Formula; Space group; Case; Functional; Remark; Result; experiment
Ta5NbC6; P-3m1; -; PET-OMAD-S (machine-learned potential); -; mean atomic volume 11 Å3/atom; -
ordered Cd0.5Zn0.5O; Cm; -4.5% biaxial strain in the (001) plane; PBE; -; computed E_gap 0.0 eV; -
Au2Mn; I4/mmm; +3% biaxial strain in the (001) plane; PBE; -; "near-Fermi-level density of states (DOS, window half-width ≈ 0.2 eV) 0.332 states/eV per atom; mean magnitude of the group velocity on the Fermi surface 7.947 10⁵ m/s; spin polarization around the Fermi energy -6.72 %; largest atomic spin magnetic moment 4.307 μ_B"; unstrained Au2Mn (I4/mmm): ordered moment = 3.5 μB (for Mn)
MnPtIn; P63/mmc; -; PET-OMat-S (machine-learned potential); -; formation enthalpy -0.2 eV/atom; -
PbAgKN2; P-4m2; -; PBE; -; formation enthalpy 0.9 eV/atom; -
VZn3; Pm-3m; -4.5% biaxial strain in the (001) plane, other dimensions held; PBE; -; minimum optical phonon frequency ω_min at the Γ point (imaginary modes negative) 170.1 cm^-1; -
MoWV2S8; Pmm2; -3% biaxial strain in the (010) plane; PBE+D3(BJ); -; "cell parameter a 3.050 Å; lattice constant b 11.89 Å; cell parameter along the c axis 5.288 Å; mass per unit volume 5.527 g/cm^3; mean NN distance 2.333 Å; distance from molybdenum to the closest atom in its first coordination shell 2.367 Å"; -
epsilon-silver vanadium oxide; -; -1.5% uniaxial strain along [001]; PBE; -; mean atomic volume 12 Å3/atom; unstrained Ag2V4O11 (C2/m): volume = 12.13 Å³/atom (diffraction)
TaNb3VN5; R3m; -; r2SCAN; -; formation enthalpy -1.1 eV/atom; -
ordered PbGe0.5Si2.5; Cm; -; r2SCAN+rVV10; -; near-Fermi-level density of states (DOS, window half-width ≈ 0.2 eV) 0.069 states/eV per atom; -
Ti3SiC4; P-43m; on the lattice of Sn3SiC4; r2SCAN; -; computed direct band gap 0.839 eV; -
ScInGa2O6; P-3m1; -; PBE; without LO-TO splitting; highest phonon wavenumber at q = 0 (without LO–TO splitting) 647 cm^-1; -
GaN (gallium nitride); -; +2.4% biaxial strain in the (10-10) plane, other dimensions held; GFN1-xTB (tight binding); -; minimum optical phonon frequency ω_min at the Γ point (imaginary modes negative) 98.33 cm^-1; -
cubic lead titanate; Pm-3m; on the lattice of BaTiO3; PW91; -; computed direct band gap 1.714 eV; -
AlN (aluminum nitride); -; at 2.5 GPa; HSE06; -; computed E_gap 5.7 eV; AlN (P63mc) at ambient pressure: band gap = 6.0 eV (direct)
H2SeO4; P212121; -0.5% uniaxial strain along [010]; rev-vdW-DF2; -; mean atomic volume 11 Å3/atom; unstrained H2SeO4 (P212121): volume = 11.54 Å³/atom (diffraction)
ZnTe (zinc telluride); -; -; bond-order (force field); -; mean atomic volume 27 Å3/atom; volume = 28.22 Å³/atom (diffraction)
Mn2SeTe; P-4m2; on the lattice of Cd2SeTe; r2SCAN; -; largest atomic spin magnetic moment 4.514 μ_B; -
Cr3Co3Ir2; P-6m2; -; PBEsol; -; near-Fermi-level density of states (DOS, window half-width ≈ 0.2 eV) 1.019 states/eV per atom; -
Ru3RhN; Pm-3m; -; r2SCAN; -; near-Fermi-level density of states (DOS, window half-width ≈ 0.2 eV) 0.995 states/eV per atom; -
GaCsF4; I-4m2; -; SCAN; -; mean atomic volume 19 Å3/atom; -
ordered Sn0.25Si0.25Ge0.5; Pm; +1.5% biaxial strain in the (100) plane; PBE; -; "near-Fermi-level density of states (DOS, window half-width ≈ 0.4 eV) 0.083 states/eV per atom; E(ε) − E(0) 4.131 meV/atom; mean in-plane stress σ_∥ (positive = tensile) 1.702 GPa"; -
GaIn2Sb3N6; Cm; -; PBEsol; -; "mass per unit volume 6.112 g/cm^3; mean NN distance 2.020 Å; cell parameter a 12.81 Å; lattice constant b 3.373 Å; cell parameter along the c axis 9.640 Å; lattice parameter β (conventional cell) 102.4 degrees"; -
NiCaGeH; P4/nmm; +1% biaxial strain in the (100) plane, other dimensions held; LDA; -; near-Fermi-level density of states (DOS, window half-width ≈ 0.2 eV) 0.354 states/eV per atom; -
Rb3As5O9; P31m; -; PBEsol; -; CBM effective mass 0.62 m₀; -
RePBr; P-6m2; -; rVV10; -; "cell parameter a 3.248 Å; cell parameter along the c axis 12.59 Å; mass per unit volume 8.580 g/cm^3; mean NN distance 2.566 Å"; -
InAgPCl; P-6m2; -; PBE; -; "cell parameter a 4.669 Å; cell parameter along the c axis 5.608 Å; mass per unit volume 4.534 g/cm^3; mean NN distance 2.696 Å; distance from phosphorus to the closest atom in its first coordination shell 2.696 Å; first-shell P bond distance (max.) 2.804 Å"; -
Pd6CoSi; P4/mmm; -; LDA; -; formation enthalpy -0.2 eV/atom; -
zinc-blende CdTe; F-43m; -; PBEsol; -; bulk elastic modulus 42 GPa; bulk modulus = 42 GPa (cubic ZnS type, mean cation polyhedral modulus, equals crystal's by symmetry)
Ca3GeS; Pm-3m; -; PET-OMAD-S (machine-learned potential); -; formation enthalpy -1.0 eV/atom; -
HfW2Si6; C2/m; -; PET-OMat-S (machine-learned potential); -; formation enthalpy -0.3 eV/atom; -
Ga2CS; P3m1; +3% biaxial strain in the (0001) plane, other dimensions held; PBE; without LO-TO splitting; highest phonon wavenumber at q = 0 (without LO–TO splitting) 605 cm^-1; -